| Formula | Space group | Case | Method | Average volume per atom [Å3/atom] | observed |
|---|---|---|---|---|---|
| Lu₄CuIn₃ | P4/mmm | +0.8% equibiaxial strain in (001) | r2SCAN | 23.5 | - |
| VMnCo4Ga2 | R-3m | +3% biaxial strain in the (0001) plane | PET-OMat-S (machine-learned potential) | 12.5 | - |
| Al₄SnSe₈ | R3m | - | PBEsol | 22.6 | - |
| CoGaAl₂ | Cmcm | - | HSE03 | 13.9 | - |
| ordered HfTe₀.₂₅Se₀.₇₅ | C2 | +1.6% equibiaxial strain in (010) | PBEsol | 20.2 | - |
| Pt₇Pb | Fm3̄m | -1% equibiaxial strain in (110) | r2SCAN | 16.2 | - |
| Xe | Im3̄m | - | HSE06+D3 | 72.5 | - |
| Zr₂AgNiCu₂In₂ | P4̄m2 | - | r²SCAN+rVV10 | 16.6 | - |
| Rh₂Ag₃ | R3̄m | at 4 gigapascals | PBEsol | 14.9 | - |
| ZrZnPbAl | Pmmm | - | MS-B86bl | 19.6 | - |
| Co₅In₂Ni | R3m | +1% equibiaxial strain in (101̄0) | PET-OMat-S (machine-learned potential) | 13.9 | - |
| TaRu₆Al₅ | Cmmm | - | MACE-MPA-0 (machine-learned potential) | 14.1 | - |
| Zr₄C₂NO | Imma | - | SevenNet-l3i5 (machine-learned potential) | 12.8 | - |
| InGa₅Al₂P₂As₆ | Fmm2 | -4.5% equibiaxial strain in (001) | PBEsol | 21.6 | - |
| SrCuMnGe₂ | I4̄m2 | under uniaxial strain of +3% in the [001] direction | PBEsol | 18.7 | - |
| Zn2GeTiP4 | I-4 | - | SevenNet-0 (machine-learned potential) | 21.2 | - |
| ordered Ta₀.₅Nb₀.₅Mo₆ | R3̄ | +1.5% equibiaxial strain in (0001) | SevenNet-l3i5 (machine-learned potential) | 16.3 | - |
| Na₃AlF₆ | I4/mmm | at 5 gigapascals | PBEsol | 13.1 | Na3AlF6 (P21/c) at ambient pressure: volume 11.79 Å³/atom (295 K, diffraction) |
| ZrMn₂P₂ | I4/mmm | - | optPBE-vdW | 13.5 | - |
| VMoFe | P4/nmm | - | PBEsol | 13.0 | - |
| Zr₅Al₂C₃ | R3̄m | - | PBEsol | 16.2 | - |
| Mo₂Co₅NiAl₄ | I4/mmm | - | HSE12s | 11.5 | - |
| Ni₈Bi₂P | Immm | - | HSE06 | 13.2 | - |
| triclinic CaGe₂O₅ | - | +2% equibiaxial strain in (010) | HSE06 | 11.8 | unstrained CaGe2O5 (P-1): volume 11.35 Å³/atom (diffraction) |